Simulation summary

formula	space group	case	measured	method	volume [Å³ per atom]
orthorhombic chromium(III) tantalate	Cmmm, #65	-	-	PBE	11
orthorhombic LiGe₃O₄	Cmmm, #65	at 20 GPa	-	MACE-MPA-0 (machine-learned potential)	11
monoclinic WMoO₆	P2₁, #4	-1.5% uniaxial strain along [010]	-	PBE	14
YSc6N7	C2/m	-	-	TPSS	12
cubic LiPdGa₂	Fm3̄m, #225	-	volume 13.87 Å³/atom (diffraction)	MS2	14
tetragonal Ti₅C₂N₃	I4/mmm, #139	-0.5% biaxial strain in the (110) plane	-	GFN1-xTB (tight binding)	9
CoPt	Pm-3m	-	CoPt (P4/mmm): volume 13.34 Å³/atom (diffraction)	PET-OMat-S (machine-learned potential)	14
monoclinic Ga₃AlP₂As₂	Cm, #8	-	-	PBE	23